Comparing methods with experiment: volume

Nd2Fe12P7 (P-6)
- calculated, PBE: 12.39 Å³/atom
- calculated, r2SCAN: 13.19 Å³/atom
- experiment: 13.16 Å³/atom (diffraction)

Sr2SnS3F2 (Pnma)
- calculated, LDA: 19.52 Å³/atom
- calculated, vdW-DF2: 22.61 Å³/atom
- calculated, PBEsol: 20.38 Å³/atom
- calculated, rev-vdW-DF2: 20.83 Å³/atom
- calculated, r2SCAN: 21.04 Å³/atom
- calculated, rVV10: 21.29 Å³/atom
- calculated, HSE06: 21.19 Å³/atom
- calculated, HSE06+D3: 20.09 Å³/atom
- experiment: 20.79 Å³/atom (diffraction)

C16H24Br4N2Zn (P1)
- calculated, r2SCAN+rVV10: 10.92 Å³/atom
- experiment: 11.66 Å³/atom (293 K, diffraction)

Pb10ZnCr6Si2O32F2 (P-1)
- calculated, r2SCAN: 14.87 Å³/atom
- experiment: 14.85 Å³/atom (diffraction)